First-principles data

Calculations on an In-for-Ga substitution (In_Ga) (site 5 of 5) in monoclinic Ga5Al2Sb7 (Cm, #8) (1 in 15) with DFT-HSE06 yield a computed widest gap in the density of states around EF of 0.902 eV and a computed ε(lowest unoccupied) − ε(highest occupied) of 0.902 eV.
Calculations on neutral antisite Bi on the Cu sublattice (Bi_Cu) in rhombohedral Cs5CuBi2 (R-3m, #166) (32-atom cell) with DSH (remark: doubtful) yield a computed widest gap in the density of states around EF of 0.643 eV and a computed ε(lowest unoccupied) − ε(highest occupied) of 0.643 eV.
With DFT-HSE06, we obtain for an In-for-Ga substitution (In_Ga) (site 1 of 2) in rhombohedral Ga3Al4N7 (R-3m, #166) (11.1% In) a computed widest gap in the density of states around EF of 3.924 eV and a computed ε(lowest unoccupied) − ε(highest occupied) of 3.924 eV.
Calculations on neutral antisite Al on the P sublattice (Al_P) (site 2 of 2) in orthorhombic ordered AlP0.6Sb0.4 (Imm2, #44) (50-atom cell) with AM05 (remark: doubtful: the moment doesn't fit the electron count, so bands are partly filled on this k-mesh) yield a computed widest gap in the density of states around EF of 0.409 eV and a computed ε(lowest unoccupied) − ε(highest occupied) of 0.000 eV.
Calculations on a Se-for-I substitution (Se_I) (1-fold site) in orthorhombic RbC2N2I3 (Pmmn, #59) (1 in 12) with DFT-HSE06 yield a computed widest gap in the density of states around EF of 2.629 eV, a computed ε(lowest unoccupied) − ε(highest occupied) of 1.307 eV, a net spin magnetic moment per cell of 1 Bohr magnetons and a maximum local spin moment of 0.379 Bohr magnetons.
When undoped RuAl2 (Fddd) is measured, the band gap is 0.3 eV (polycrystal, 95% dense, Arrhenius fit of resistivity above 500 K). Calculations on a Zr-for-Al substitution (Zr_Al) in orthorhombic RuAl2 (Fddd, #70) (1 in 16) with DFT-r2SCAN yield a computed widest gap in the density of states around EF of 0.300 eV and a computed ε(lowest unoccupied) − ε(highest occupied) of 0.000 eV.
With DFT-HSE06, we obtain for Pb substituting for Ga (next to 3 As and 1 P) in Ga7P4As3 (Imm2) (1 in 14) a computed widest gap in the density of states around EF of 0.840 eV and a computed ε(lowest unoccupied) − ε(highest occupied) of 0.000 eV.
With revTPSS, we obtain for As substituting for Sb (site 1 of 3) in Al2PSb (Cm) (5.56% As) a computed widest gap in the density of states around EF of 0.784 eV and a computed ε(lowest unoccupied) − ε(highest occupied) of 0.784 eV.
Calculations on triclinic HFeO2 (P1, #1) with r2SCAN+rVV10 yield a computed widest gap in the density of states around EF of 1.451 eV and a computed ε(lowest unoccupied) − ε(highest occupied) of 1.451 eV.
With DFT-HSE06, we obtain for neutral antisite Al on the In sublattice (Al_In) in trigonal ordered In0.25Al0.75P0.5As0.5 (P3m1, #156) (72-atom cell) a computed widest gap in the density of states around EF of 2.358 eV and a computed ε(lowest unoccupied) − ε(highest occupied) of 2.358 eV.
With DFT-PBEsol, we obtain for a Te-for-Sb substitution (Te_Sb) in trigonal RaCa2Sb2 (P-3m1, #164) (1 in 12) a computed widest gap in the density of states around EF of 1.223 eV and a computed ε(lowest unoccupied) − ε(highest occupied) of 0.000 eV.
With r2SCANh, we obtain for monoclinic In3N2P (Cc, #9) a computed widest gap in the density of states around EF of 0.376 eV and a computed ε(lowest unoccupied) − ε(highest occupied) of 0.376 eV.
Calculations on a neutral S vacancy (2-fold site) in TlPS3 (Immm) (40-atom cell) with HISS yield a computed widest gap in the density of states around EF of 3.200 eV and a computed ε(lowest unoccupied) − ε(highest occupied) of 3.200 eV.
With WC, we obtain for triclinic ordered CuIn0.5Al0.5SSe (P1, #1) a computed widest gap in the density of states around EF of 0.490 eV and a computed ε(lowest unoccupied) − ε(highest occupied) of 0.490 eV.
Calculations on monoclinic ZrI4 (C2/c, #15) with r2SCAN+D3(BJ) yield a computed widest gap in the density of states around EF of 2.089 eV and a computed ε(lowest unoccupied) − ε(highest occupied) of 2.089 eV.
Calculations on monoclinic TiCl3 (C2/c, #15) with HISS (remark: doubtful) yield a computed widest gap in the density of states around EF of 3.259 eV.
Calculations on a neutral vacant Tl site (Va_Tl) in hexagonal Tl3BO3 (P6_3/m, #176) (28-atom cell) with DD-PBE0 yield a computed widest gap in the density of states around EF of 1.667 eV and a computed ε(lowest unoccupied) − ε(highest occupied) of 0.000 eV.
With CAM-B3LYP, we obtain for triclinic ordered Sn0.4375Si0.0625Ge0.5 (P1, #1) a computed widest gap in the density of states around EF of 1.550 eV and a computed ε(lowest unoccupied) − ε(highest occupied) of 1.550 eV.
Experiment gives undoped ScNbO4 (monoclinic wolframite-type, P2/c) a band gap of 4.8 eV (powder, UV-vis diffuse reflectance). With SOGGA11, we obtain for a Ca-for-Sc substitution (Ca_Sc) in monoclinic wolframite ScNbO4 (1 in 4) a computed widest gap in the density of states around EF of 3.662 eV and a computed ε(lowest unoccupied) − ε(highest occupied) of 0.000 eV.
Calculations on a Bi-for-Hf substitution (Bi_Hf) in triclinic SnHfSe3 (P-1, #2) (1 in 6) with EV93 yield a computed widest gap in the density of states around EF of 0.255 eV and a computed ε(lowest unoccupied) − ε(highest occupied) of 0.000 eV.
Experiment gives undoped CdS (cubic, F-43m) a band gap of 2.48 eV. Calculations on I substituting for S in zinc-blende CdS (F-43m) (6.25% I) with DFT-HSE06 yield a computed widest gap in the density of states around EF of 1.944 eV and a computed ε(lowest unoccupied) − ε(highest occupied) of 0.000 eV.
Calculations on a neutral F interstitial in UCaO4 (R-3m) (24-atom cell) with DFT-HSE06 yield a computed widest gap in the density of states around EF of 2.759 eV, a computed ε(lowest unoccupied) − ε(highest occupied) of 0.495 eV, a net spin magnetic moment per cell of 1 Bohr magnetons and a maximum local spin moment of 0.571 Bohr magnetons.
With DD-r2SCANH, we obtain for an Ag-for-Ca substitution (Ag_Ca) in tetragonal ordered CsCaP0.5As0.5 (P4mm, #99) (1 in 8) a computed widest gap in the density of states around EF of 1.399 eV, a computed ε(lowest unoccupied) − ε(highest occupied) of 0.811 eV, a net spin magnetic moment per cell of 1 Bohr magnetons and a maximum local spin moment of 0.145 Bohr magnetons.
Calculations on a neutral S vacancy (site 3 of 5) in Mg2Cd4S5Se (Cm) (36-atom cell) with DD-r2SCANH yield a computed widest gap in the density of states around EF of 3.475 eV and a computed ε(lowest unoccupied) − ε(highest occupied) of 3.475 eV.
Calculations on a Ga-for-Ge substitution (Ga_Ge) (site 2 of 2) in trigonal ordered Sn0.25Ge0.125Si0.625 (P3m1, #156) (1 in 6) with DFT-HSE06 yield a computed widest gap in the density of states around EF of 0.260 eV and a computed ε(lowest unoccupied) − ε(highest occupied) of 0.000 eV.
With DFT-HSE06, we obtain for a neutral O vacancy (site 3 of 4) in TiGe3O8 (P2/m) (48-atom cell) a computed widest gap in the density of states around EF of 1.859 eV and a computed ε(lowest unoccupied) − ε(highest occupied) of 1.859 eV.
Calculations on a Cs-for-K substitution (Cs_K) in orthorhombic RbK2I3 (Immm, #71) (1 in 10) with revM11 yield a computed widest gap in the density of states around EF of 8.845 eV and a computed ε(lowest unoccupied) − ε(highest occupied) of 8.845 eV.
Calculations on trigonal LaCrP2O8 (P-3, #147) with PBE0 yield a computed widest gap in the density of states around EF of 6.130 eV, a computed ε(lowest unoccupied) − ε(highest occupied) of 6.130 eV and a maximum local spin moment of 2.584 Bohr magnetons.
Calculations on a Ge-for-C substitution (Ge_C) in trigonal K2PtC6N6 (P-31m, #162) (1 in 18) with r2SCAN+D3(BJ) yield a computed widest gap in the density of states around EF of 3.282 eV and a computed ε(lowest unoccupied) − ε(highest occupied) of 3.282 eV.
With DFT-r2SCAN, we obtain for the neutral Mg self-interstitial (Mg_i) in tetragonal KMg4Bi3 (P4/mmm, #123) (32-atom cell) a computed widest gap in the density of states around EF of 0.336 eV and a computed ε(lowest unoccupied) − ε(highest occupied) of 0.000 eV.
Calculations on orthorhombic CdHg2SeTe2 (Imm2, #44) with r2SCANh yield a computed widest gap in the density of states around EF of 0.229 eV and a computed ε(lowest unoccupied) − ε(highest occupied) of 0.229 eV.
Calculations on a Se-for-Sb substitution (Se_Sb) in trigonal ordered In0.5Ga0.5P0.5Sb0.5 (P3m1, #156) (1 in 9) with DFT-HSE06 yield a computed widest gap in the density of states around EF of 0.630 eV and a computed ε(lowest unoccupied) − ε(highest occupied) of 0.000 eV.